Experimentally, CaGeO3 (P-1) has a formation enthalpy of -1280 kJ/mol (298 K, thermochemical tables). We ran DFT-r2SCAN on CaGeO3 (calcium metagermanate) [C2/c, monoclinic] and found that its heat of formation is -2.5 eV atom⁻¹. When ScZrFe [C2/m] is calculated with DFT-r2SCAN, the heat of formation is 0.0 eV atom⁻¹. When C10H6N2O2 [P-1] is calculated with r²SCAN+rVV10, the heat of formation is 0.0 eV atom⁻¹. When C15H14N2O3 [Cc, monoclinic] is calculated with r²SCAN+rVV10, the heat of formation is -0.1 eV atom⁻¹. When Eu3Si2As4 [P2_1/c, monoclinic] is calculated with r²SCAN+rVV10, the heat of formation is -1.0 eV atom⁻¹. When LaY4Se5 [C2/m] is calculated with DFT-r2SCAN, the heat of formation is -2.1 eV atom⁻¹. When PdCu3Al2 [C2/m, monoclinic] is calculated with DFT-r2SCAN, the heat of formation is -0.3 eV atom⁻¹. We ran DFT-r2SCAN on La3CuSn3 [C2/m] and found that its heat of formation is -0.8 eV atom⁻¹.